MnNiCuSb (F-43m): theory against experiment

Net moment: calculated: r²SCAN 1.097 μB/atom | expt.: 0.9625 μB (saturation moment per atom, LiMgPdSb-type cubic Heusler, powder, 5 K, SQUID VSM magnetisation)